DFT results

HgCd₃S₂Se₂ (R3m)
functional: AM05
computed E_gap: 0.00 eV

Bi2AsN (P4/mmm)
functional: HSE06
remark: without LO-TO splitting
top zone-centre optical mode: 130 1/cm

Rb₂ZnGeTe₄ (I-42m)
functional: LDA
arithmetic mean of the Voigt and Reuss shear moduli: 12.47 GPa
Hill Young's modulus EH: 31.82 GPa
elastic stiffness constant C11: 39.18 GPa
elastic stiffness constant C12: 16.08 GPa
elastic stiffness constant C13: 11.28 GPa

YOBr (P4/nmm), on the lattice of LaOBr
functional: MN12-L
computed E_gap: 4.17 eV

Ti₂VAu (P4/mmm)
functional: mBEEF
average Fermi velocity: 3.299 10⁵ m/s

CdSnO₃ (P2₁/m), -0.75% uniaxial strain along [010]
functional: r2SCAN+D3(BJ)
volume: 14.8 A^3/atom

Cd₂SrBr₆ (P-62m)
functional: PET-MAD-S 1.6 (machine-learned potential)
remark: doubtful: the cell is unstable against strain in DFT
elastic stiffness constant C11: -59.45 GPa
elastic stiffness constant C12: 147.2 GPa
elastic stiffness constant C13: 18.39 GPa
elastic stiffness constant C33: 32.52 GPa
elastic stiffness constant C44: 9.86 GPa

Ba₂AuP (R-3m)
functional: PBEsol
remark: without LO-TO splitting
top zone-centre optical mode: 192 1/cm

Ta₂ZnC (R-3m)
functional: PBEsol
B0: 197 GPa

Pb₃Ge₂HgTe₆ (C2/m)
functional: PBEsol
ρ: 8.089 g cm⁻³
average nearest-neighbor distance: 3.019 Å
lattice parameter a: 19.22 Å
cell parameter along the b axis: 4.357 Å
c: 8.719 Å
conventional-cell β: 103.0 °

CuInSiS₄ (I-4), +0.5% biaxial strain in the (001) plane
functional: r2SCAN
static dielectric constant: 9.0

IrGe (P2₁3)
functional: HSE06
isotropic Poisson ratio (VRH): 0.378
polycrystalline longitudinal sound velocity: 4.589 km s⁻¹
speed of sound (shear waves, polycrystal): 2.030 km s⁻¹
Debye temperature (elastic): 280.8 K
measured: IrGe (orthorhombic MnP-type, Pnma): Debye temperature = 158 K (ceramic, calorimetric, low-temperature specific heat fit below 6 K)

MgS (P42/mnm)
functional: HSE06
computed E_gap: 4.45 eV

Sc3RuRh2 (P-3m1)
functional: PET-OMAD-S (machine-learned potential)
B0: 141 GPa

MgCd3SeTe3 (Pm), on the lattice of MgCd3STe3
functional: HSEsol
computed lowest direct bandgap: 1.446 eV

GeZrSnO₆ (Cm)
functional: r2SCAN+D3(BJ)-ATM
CBM effective mass: 0.44 m₀

RaS₂ (C2/c), +0.8% biaxial strain in the (001) plane
functional: TASK
computed E_gap: 2.59 eV

Lu2Mn3NiSn4 (C222), on the lattice of Lu2Mn3NiGe4
functional: v2-sregTM
D(E) averaged from about 0.2 eV below to about 0.2 eV above EF: 0.453 states/eV per atom
DOS spin polarization near EF: 7.27 %
largest local spin magnetic moment μ_spin: 2.036 μ_B

YRhS (F-43m)
functional: HSE12
computed E_gap: 0.55 eV

Y₂ZrNiCu₂Al₃ (Amm2)
functional: HSE12s
D(E) averaged from about 0.2 eV below to about 0.2 eV above EF: 0.625 states/eV per atom

NaMgSb (F-43m)
functional: PBEsol
CBM effective mass: 0.09 m₀

TaVGe (Imma)
functional: PBEsol
D(E) averaged from about 0.2 eV below to about 0.2 eV above EF: 0.719 states/eV per atom
arithmetic mean of the Voigt and Reuss shear moduli: 91.42 GPa
Hill Young's modulus EH: 238.7 GPa
isotropic Poisson ratio (VRH): 0.306
polycrystalline longitudinal sound velocity: 5.343 km s⁻¹
speed of sound (shear waves, polycrystal): 2.827 km s⁻¹

CaTiPt₂Ge (I-4m2)
functional: PET-OMat-S (machine-learned potential)
softest optical mode frequency at q = 0 (negative if unstable): 87.66 1/cm

Hg₄SiGe₃ (R3m)
functional: HSE06
remark: without LO-TO splitting
top zone-centre optical mode: 430 1/cm